{"compound": "Li₃InP₂", "space_group": "I-42d", "method": "HSE06", "calculated minimum direct band gap [eV]": 2.06, "measured": "Li3InP2 (I41/acd): band gap 1.99 eV (powder, UV-Vis reflectance)"}
{"compound": "BiAl₂AsO₆", "space_group": "P-3", "method": "r²SCAN+rVV10", "calculated minimum direct band gap [eV]": 3.24}
{"compound": "chalcopyrite CuGaS₂", "space_group": "I-42d", "method": "HSE06", "calculated minimum direct band gap [eV]": 2.20, "measured": "band gap 2.38 eV (chalcopyrite, 298 K)"}
{"compound": "RbClF₂", "space_group": "I4/mcm", "method": "HSE06", "calculated minimum direct band gap [eV]": 5.24}
{"compound": "NiSnO₂(OH)₂", "space_group": "P2₁", "method": "LDA", "calculated minimum direct band gap [eV]": 0.59}
{"compound": "LiZnSb", "space_group": "F-43m", "method": "HSE06", "calculated minimum direct band gap [eV]": 1.69, "calculated electronic band gap E_g with SOC included [eV]": 0.94}
{"compound": "Li4SnS4", "space_group": "P2221", "method": "r²SCAN", "calculated minimum direct band gap [eV]": 2.53, "measured": "Li4SnS4 (orthorhombic, Pnma): band gap 3.54 eV"}
{"compound": "CaHfF6", "space_group": "P3", "method": "HSE06", "calculated minimum direct band gap [eV]": 9.01}
{"compound": "ArCaSiF6", "space_group": "F-43m", "method": "PBE", "calculated minimum direct band gap [eV]": 7.40}
{"compound": "LiMgF₃", "space_group": "R3c", "method": "HSE06", "calculated minimum direct band gap [eV]": 10.12}
{"compound": "NaPbBrF₂", "space_group": "Cmcm", "method": "r²SCAN+rVV10", "calculated minimum direct band gap [eV]": 4.65}
{"compound": "BaPb₂F₆", "space_group": "P321", "method": "PBE0", "calculated minimum direct band gap [eV]": 5.76, "theoretical density [g/cm^3]": 7.17}
{"compound": "wurtzite-stannite Ag₂HgSnSe₄", "method": "HSE06", "calculated minimum direct band gap [eV]": 0.44}
{"compound": "LiAl(CN2)2", "space_group": "C2/c", "method": "r²SCAN", "calculated minimum direct band gap [eV]": 3.82}
{"compound": "RbTiTaO5", "space_group": "P21/m", "method": "r²SCAN", "calculated minimum direct band gap [eV]": 3.71}
{"compound": "Cs₂SnI₃Br₃", "space_group": "Pmn2₁", "method": "HSE06", "calculated minimum direct band gap [eV]": 1.32, "measured": "Cs2SnI3Br3 (cubic, Fm-3m): band gap 1.43 eV"}